Formula & Symmetry & Case & experiment & Theory & Remark & Calculated lowest direct band-gap energy E_dir [eV] \\
\hline
CdO4Zn3 & Cm, No. 8 & - & CdO4Zn3 (alloy, P63mc): band gap 2.46 eV (film, near-band-edge luminescence) & HSE06@PBE & - & 1.956 \\
Al3B2InN6 & Cm, No. 8 & - & - & PBE0@PBE & - & 3.062 \\
HfZr3O8 & Pmmm & at 9 GPa & - & GW (G0W0@PBE) & - & 4.938 \\
Pb5S2Se3 & C2/m, No. 12 & - & - & DFT (PBEsol) & - & 0.183 \\
cubic BaZrO3 & Pm-3m & at 8 GPa, started as P4mm & BaZrO3 (cubic perovskite, Pm-3m) at ambient pressure: smallest direct gap 5.3 eV (Γ-Γ) & GLLB-SC & - & 6.424 \\
CdO5Zn4 & I-4m2, No. 119 & in the unit cell of MgZn4O5 & - & DFT (r2SCAN) & - & 0.768 \\
Hf3O8Si & Immm, No. 71 & - & - & HSE06@PBE & - & 4.610 \\
cubic KTO & - & -3.6% (001) biaxial strain, out-of-plane dimension fixed & unstrained KTaO3 (Pm-3m): smallest direct gap 4.35 eV (single crystal, spectroscopic ellipsometry) & hybrid DFT (HSE06) & - & 3.726 \\
Mg3O4Zn & R-3m, No. 166 & - & - & DFT (PBE) & - & 3.167 \\
WMoS4 & - & sheet, -0.5% biaxial strain in its plane & - & GFN1-xTB (tight binding) & - & 1.829 \\
Ge2SiSn & Pmm2, No. 25 & -3% (010) biaxial strain, out-of-plane dimension fixed & - & r2SCAN0 & doubtful: the step to a band edge, which was taken from another method's bands, may not hold here & 1.270 \\
Al4TeSe2S & - & sheet, +4% uniaxial strain in its plane, at right angles to a shortest lattice vector, other dimensions held & - & PBE0@PBE & - & 3.098 \\